Simulation summary

| Formula | Space group | System | Theory | Average volume per atom [Å³ per atom] | expt. |
|---|---|---|---|---|---|
| NbMo2N3 | P-6m2 | +1% biaxial strain in the (10-10) plane | PET-OMat-S (machine-learned potential) | 10.5 | - |
| α-quartz SiO2 | P3121 | -1% biaxial strain in the (0001) plane | PET-OMat-S (machine-learned potential) | 13.1 | unstrained SiO2 (P3221): volume 12.58 Å³/atom (298 K, diffraction) |
| GaBNSb | R3m | - | rev-vdW-DF2 | 15.4 | - |
| CaPb2TeO6 | Fm-3m | - | GGA-PBE | 14.7 | - |
| Ga5P2As3 | R3m | (0001)-plane biaxial strain: -3% | GFN1-xTB (tight binding) | 22.4 | - |
| MoPdGe | P-62m | (10-10)-plane biaxial strain: +1.5% | PET-OMat-S (machine-learned potential) | 15.7 | - |
| Sn2Pb3Si3 | Pm | - | LDA | 28.5 | - |
| TaNbSb2 | Imm2 | - | GGA-PBE | 21.4 | - |
| In3AlAs3Bi | Amm2 | - | r2SCAN+D4 | 29.0 | - |
| IrNi3GeSi3 | Pm | - | SevenNet-0 (machine-learned potential) | 13.2 | - |
| wurtzite mercuric telluride | P63mc | initial structure: wurtzite | Stillinger-Weber (force field) | 33.7 | HgTe (F-43m): volume 33.70 Å³/atom (diffraction) |
| Re2AgGa | P4/mmm | - | r²SCAN | 14.9 | - |
| GePbC | P3m1 | - | GGA-PBEsol | 19.2 | - |
| In3GaSe3S | P3m1 | +2% biaxial strain in the (0001) plane | r2SCAN+D3(BJ) | 28.3 | - |
| MgZnO2 | R3m | - | GGA-PBEsol | 11.8 | - |
| B1 sodium hydride | - | (001)-plane biaxial strain: +1% | LDA | 13.1 | unstrained NaH (Fm-3m): volume 14.53 Å³/atom (diffraction) |
| Zr2CN | C2/m | +3.6% biaxial strain in the (001) plane | PET-MAD-S 1.6 (machine-learned potential) | 13.3 | - |
| AgAlTe2 | Amm2 | - | PBE+D3(BJ) | 26.1 | AgAlTe2 (I-42d): volume 29.31 Å³/atom (diffraction) |
| SiHfO4 | Cmmm | - | PET-MAD-S 1.6 (machine-learned potential) | 10.1 | SiHfO4 (I41/amd): volume 10.73 Å³/atom (diffraction) |
| CaF2-type nickel disilicide | - | (111)-plane biaxial strain: -1.5% | GGA-PBE | 13.2 | unstrained NiSi2 (Fm-3m): volume 13.17 Å³/atom (diffraction) |
| In5P4As | R3m | (0001)-plane biaxial strain: -1.5% | PBE+D3 | 26.2 | - |
| Al3As2Sb | Cm | - | GGA-PBE | 25.7 | - |
| Ca2LaCP | P4mm | - | r²SCAN | 25.6 | - |
| Be2ZnF6 | C222 | (001)-plane biaxial strain: +1.6% | GGA-PBEsol | 15.2 | - |
| BaGaGeH | P3m1 | (11-20)-plane biaxial strain: +1.5% | PBE+D3 | 22.2 | - |
| Mo2RhPt | P3m1 | - | GGA-PBE | 15.4 | - |
| Al2PAs | R3m | (0001)-plane biaxial strain: -2% | GFN1-xTB (tight binding) | 20.9 | - |
| PtAu | P4/mmm | - | GGA-PBE | 16.7 | - |
| BaPbZrNbO6 | P4mm | at p = 5 GPa | GGA-PBEsol | 13.5 | - |
| W (tungsten) | Im-3m | - | rev-vdW-DF2 | 15.8 | volume 15.85 Å³/atom (diffraction) |
| GeSb2SeTe3 | R3m | (0001)-plane biaxial strain: -1.5% | rVV10 | 30.9 | - |
| half-Heusler NbRuSb | F-43m | - | LDA | 19.0 | - |